First-principles data

Compound & Space group & Case & Method & Remark & Result & observed \\
\hline
trigonal Hf₄S₇Se & #156 & - & PBE+D3(BJ) & - & lattice parameter along the a axis 7.237 Å; lattice parameter c 5.827 Å & - \\
Te & - & (0001) film, about 12 Å thick & PW91 & - & VBM depth below vacuum 5.24 eV & - \\
monoclinic Mo₂SSeTe₂ & #8 & neutral Te vacancy defect (site 4 of 4), relative to the pure elements, supercell of 24 atoms & rVV10 & - & defect formation enthalpy ΔHf 2.53 eV & - \\
monoclinic Cd₃ZnO₄ & #12 & (0 1 0) surface plane, 4.9 Å thick film & MACE-MPA-0 (machine-learned potential) & - & surface energy σ 1.13 J/m² & - \\
orthorhombic Cd₂SSe & #31 & (1 0 0) surface plane, 6.3 Å thick film & PBEsol & - & calculated band gap 1.60 eV & - \\
monoclinic Be₃ZnSTe₂Se & #8 & - & r2SCAN+rVV10 & - & conduction-band effective mass 0.32 m_0 & - \\
Y3InP4 & Pm-3m & - & r²SCAN & - & electronic density of states near the Fermi level (within about 0.4 eV) 0.176 states/eV per atom & - \\
trigonal InAlPSb & #156 & - & PBE & - & mean atomic volume 27.9 A^3/atom & - \\
tetragonal Ge₃C & #115 & - & GFN1-xTB (tight binding) & - & bulk elastic modulus 96 GPa & - \\
alpha-cristobalite GeO₂ & - & - & MACE-MPA-0 (machine-learned potential) & - & E_form -1.79 eV atom⁻¹ & GeO2 (phase not stated): formation enthalpy = -138.7 kcal/mol (crystalline) \\
rhombohedral Si₄Ge₃Sn & #160 & neutral Si-on-Ge antisite defect (site 2 of 3), 32-atom supercell & HSE06@PBE & - & calculated widest gap in the density of states around EF 0.695 eV; calculated HOMO-LUMO gap 0.695 eV & - \\
InGaTe2 & - & sheet & PBE+D4 & doubtful & CBM depth below vacuum 3.83 eV & - \\
tetragonal SrFe₂As₂ & #139 & (1 0 0) surface plane, 4.0 Å thick film & r²SCAN & doubtful & calculated lowest direct band-gap energy E_dir 0.311 eV & - \\
GaAlP2 & P3m1 & neutral Al vacancy, 36-atom cell, from the pure elements & SevenNet-0 (machine-learned potential) & - & defect formation enthalpy ΔHf 3.37 eV & - \\
Bi₂Sb₂SeTe₅ & - & Ge substituting for Sb in a sheet, 1/4 substitution & MACE-MPA-0 (machine-learned potential) & - & substitutional energy 0.30 eV & - \\
C54 TiGe₂ & - & (1 0 0) surface plane, 6.2 Å thick film & PBEsol & - & electron work function 4.08 eV & - \\
beta1-NiZn & #123 & - & r²SCAN & - & lattice parameter along the a axis 2.699 Å; lattice parameter c 3.186 Å; ρ 8.880 g/cm^3; average nearest-neighbor distance ⟨dNN⟩ 2.486 Å; minimum atomic pair distance r_min 2.486 Å & a = 2.73, c = 3.19 Å (L1_0) \\
monoclinic Ba₄ICl₇ & #6 & - & LDA & - & bulk elastic modulus 41 GPa & - \\
rhombohedral CdCl₂ & #166 & free-standing 2D crystal, number of layers: 5 & revPBE+D3(BJ) & - & calculated lowest direct band-gap energy E_dir 3.694 eV & bulk CdCl2 (R-3m): band gap = 6.4 eV (single crystal, near-normal-incidence reflectance) \\
ferroelectric NaNO₂ & - & (1 0 0) surface plane, 5.3 Å thick film & PBEsol & - & average nearest-neighbor distance ⟨dNN⟩ 1.547 Å; film thickness measured between the outermost atomic centers 3.576 Å; minimum atomic pair distance r_min 1.258 Å & - \\
rhombohedral Mg₂TiGeO₆ & #146 & - & r²SCAN & - & lattice parameter along the a axis 5.008 Å; lattice parameter c 13.77 Å & - \\
orthorhombic Ti₃WCN & #44 & (0 1 0) surface plane, 6.4 Å thick film & r2SCAN+SOC & doubtful: it includes the strain energy of another functional's geometry & surface energy σ 2.10 J/m² & - \\
trigonal PtTe₂ & #164 & neutral interstitial Pt, in the tellurium-rich limit, using a cell of 27 atoms & rev-vdW-DF2 & doubtful: it includes the strain energy of another functional's geometry & defect formation enthalpy ΔHf 2.79 eV & - \\
trigonal LiCaAlF₆ & #149 & (112̄0) surface plane, 5.0 Å thick film & PBE+D3 & - & VBM depth below vacuum 8.45 eV & - \\
triclinic Cd₂MgZn₃O₆ & #1 & - & r²SCAN & - & conduction-band effective mass 0.19 m_0 & - \\
monoclinic BeHg₂Zn & #4 & (0 0 1) surface plane, 18.8 Å thick film & PBEsol & - & electron work function 4.57 eV & - \\
monoclinic Zr₂Sn₂S₅Se₃ & #8 & P substituting for S (site 2 of 3), 1/10 substitution & PBEsol & - & substitutional energy 2.28 eV & - \\
trigonal InAlSeTe & #156 & Cd substituting for In (next to 1 Al and 3 Te), 1/8 substitution & r²SCAN & doubtful: the moment doesn't fit the electron count, so bands are partly filled on this k-mesh & net μ_spin per cell 0.556 μ_B; maximum local spin moment 0.107 μ_B & - \\
CrB-type NiB & - & neutral interstitial H atom, 24-atom supercell & r²SCAN & - & electronic density of states near the Fermi level (within about 0.4 eV) 0.310 states/eV per atom & - \\
Li7Au2N3 & R-3m & - & PBE & - & ρ 5.684 g/cm^3; average nearest-neighbor distance ⟨dNN⟩ 2.048 Å; lattice parameter along the a axis 6.377 Å; lattice parameter c 12.06 Å; average nearest-neighbor distance around Au (CN = 2) 2.068 Å & - \\
rhombohedral CdZnSe₂ & #160 & (112̄0) surface plane, 4.1 Å thick film & HSE06@PBE & - & calculated lowest direct band-gap energy E_dir 3.003 eV & bulk CdZnSe2 (alloy, F-43m): band gap = 2.1 eV (experimental value quoted from Adachi's 2009 compilation) \\
tetragonal Sr₂TiNbO₆ & #123 & Sn substituting for Ti, 1/4 substitution & LDA & - & lattice parameter along the a axis 5.579 Å; lattice parameter c 3.944 Å; mean dopant-site bond length (CN = 6) 2.009 Å; ΔV/V (per-atom volumes) 1.704 % & - \\